formula & space group & theory & remark & result & experiment \\
\hline
cubic Mg₂Ge & - & vdW-DF2 & - & bulk modulus B0 44 GPa & bulk modulus = 54.6 GPa (Voigt average from measured stiffnesses) \\
NiO & Fm3̄m & MS2 & without LO-TO splitting & highest-frequency Γ mode without LO–TO splitting 384 cm⁻¹ & highest zone-centre phonon = 399 cm⁻¹ (at room temperature, by infrared reflectivity, on a single crystal) \\
AlVTe₂O₈ & P2₁/c & HSE06 hybrid DFT & - & atomic volume 13.6 Å³ per atom & volume = 13.05 Å³/atom (298 K, diffraction) \\
C15 LaRh2 & Fd-3m & BEEF-vdW & - & formation energy from the elements -0.72 eV/atom & - \\